Computed values

Measurements on unstrained Kr (solid, Fm-3m) find an electron mass of 0.5 m_e (from Wannier series of methyl iodide impurity, impurity absorption spectra). Within rVV10, cubic Kr (Fm-3m, cubic) (+1% (111) biaxial strain) is found to have a conduction-band effective mass of 0.43 m_e.
hexagonal Y2Ag (P-62m, hexagonal) (4 GPa) was studied in DFT-r2SCAN, where its a-axis length equals 7.433 Å, its unit-cell edge length c equals 4.870 Å, its D_calc equals 6.108 g cm⁻³, its mean nearest-neighbour distance equals 2.893 Å, its shortest bond length from Y to its first coordination sphere equals 2.781 Å and its longest Y–X distance (X = first-shell neighbor) equals 3.900 Å.
trigonal Ti2Se3Te (P3m1, trigonal) (cell parameters taken from Mo2Se3Te) was studied in DFT-HSE06, where its theoretical electronic band gap equals 0.00 eV.
C3Se2 (Cmce) was studied in PBEsol+D3(BJ), where its harmonic mean of the directional hole effective masses equals 0.621 m_e.
triclinic C3H6N10O3 (P1, triclinic) (6 GPa) was studied in r2SCAN+rVV10, where its theoretical electronic band gap equals 1.19 eV.
Within DFT-PBEsol, a sheet of Sn2HfS6 is found to have a lowest zone-center optical phonon frequency (negative if imaginary) of 26.78 cm^-1.
Within DFT-HSE06, tetragonal Fe2TlS2 (I4/mmm, tetragonal) (remark: doubtful: it includes the strain energy of another functional's geometry) is found to have a formation enthalpy of 0.18 eV atom⁻¹.
MgCdCo2Ni2In2 (P-4m2) (at 6 GPa) was studied in DFT-r2SCAN (remark: doubtful), where its mean atomic volume equals 14.2 Å3/atom.
Within DFT-PBEsol, monoclinic Y2C3N6 (C2/m, monoclinic) ((001) biaxial strain, ε_∥ = +2.4%, ε_⊥ = 0) is found to have a theoretical electronic band gap of 2.41 eV.
orthorhombic Li2Ba2BiSb (Imma, orthorhombic) (-2% (001) biaxial strain) was studied in GW (G0W0 from r2SCAN), where its theoretical electronic band gap equals 0.67 eV.
Within DFT-HSE06, tetragonal U2Cu2In (P4/mbm, tetragonal) (remark: not the ground state; doubtful: it includes the strain energy of another functional's geometry) is found to have a formation enthalpy of 0.00 eV atom⁻¹.
Within vdW-DF-C09, MgLaPtIn3 (Pmma) is found to have an electronic density of states near the Fermi level (within about 0.4 eV) of 0.376 states/eV per atom.
trigonal Sm2O2Se (P-3m1, trigonal) was studied in DFT-r2SCAN, where its magnetic moment equals 2.00 μ_B/atom.
trigonal InGeP (P3m1, trigonal) (+1.5% (0001) biaxial strain) was studied in DFT-r2SCAN, where its mean atomic volume equals 25.4 Å3/atom.
Within DFT-PBEsol, hexagonal ZnAuSb (P63mc, hexagonal) is found to have a mean atomic volume of 21.3 Å3/atom.
Within PET-OMAD-S (machine-learned potential), triclinic CsGeTaS5 (P-1, triclinic) is found to have a mean atomic volume of 26.0 Å3/atom.
Within vdW-DF-cx, tetragonal Ca2GeO4 (I4/mmm, tetragonal) (16 GPa) is found to have a harmonic mean of the directional hole effective masses of 1.197 m_e.
Within DFT-r2SCAN, orthorhombic RhIn3 (Cmcm, orthorhombic) (4 GPa) is found to have an electronic density of states near the Fermi level (within about 0.2 eV) of 0.312 states/eV per atom and an enthalpy difference with respect to the P42/mnm structure of 0.32 meV per atom.
orthorhombic RuNiAu5Al (Pmm2, orthorhombic) was studied in DFT-PBEsol, where its formation enthalpy equals 0.04 eV atom⁻¹.
tetragonal BaAg2CuF8 (I-4, tetragonal) (5 GPa) was studied in DFT-PBEsol, where its mean atomic volume equals 12.9 Å3/atom.
orthorhombic ZnHg4SeTe4 (Imm2, orthorhombic) was studied in MS1, where its theoretical electronic band gap equals 0.00 eV.
monoclinic ZnWSe4 (P2/c, monoclinic) was studied in TASK, where its theoretical electronic band gap equals 0.00 eV.
Within DFT-PBEsol, orthorhombic LaAlC (Cmcm, orthorhombic) is found to have a mean atomic volume of 18.2 Å3/atom.
Within DFT-PBEsol, orthorhombic Ga2AlPAs2 (Imm2, orthorhombic) (-3% (010) biaxial strain) is found to have a ΔE vs. the undeformed cell of 20.48 meV per atom and a mean biaxial stress (tension positive) of -5.002 GPa.
Experiment gives C10H8I2N2Pt (C2/c) a volume of 13.24 Å³/atom (295 K, diffraction). Within r2SCAN+rVV10, monoclinic C10H8I2N2Pt (C2/c, monoclinic) is found to have a mean atomic volume of 12.6 Å3/atom.
Within DFT-PBEsol, hexagonal LuAgSi (P-62m, hexagonal) is found to have an electronic density of states near the Fermi level (within about 0.2 eV) of 0.154 states/eV per atom.
Within MACE-MPA-0 (machine-learned potential), tetragonal LaAg4Al2 (I4/mmm, tetragonal) is found to have a lowest zone-center optical phonon frequency (negative if imaginary) of 19.08 cm^-1.
monoclinic Ca3RhCu (P21/m, monoclinic) was studied in DFT-r2SCAN (remark: doubtful), where its electronic density of states near the Fermi level (within about 0.2 eV) equals 0.350 states/eV per atom.
hexagonal Hf6PdGa2 (P-62m, hexagonal) was studied in DFT-PBEsol, where its electronic density of states near the Fermi level (within about 0.2 eV) equals 0.905 states/eV per atom.
triclinic Sr2Se3 (P-1, triclinic) was studied in HISS, where its mean atomic volume equals 29.9 Å3/atom.
Within DFT-PBEsol, CrPd2Ag (P4/mmm) is found to have a magnetic moment of 0.85 μ_B/atom.
La3YIn4 (P4/mmm) was studied in DFT-HSE06, where its electronic density of states near the Fermi level (within about 0.2 eV) equals 0.292 states/eV per atom.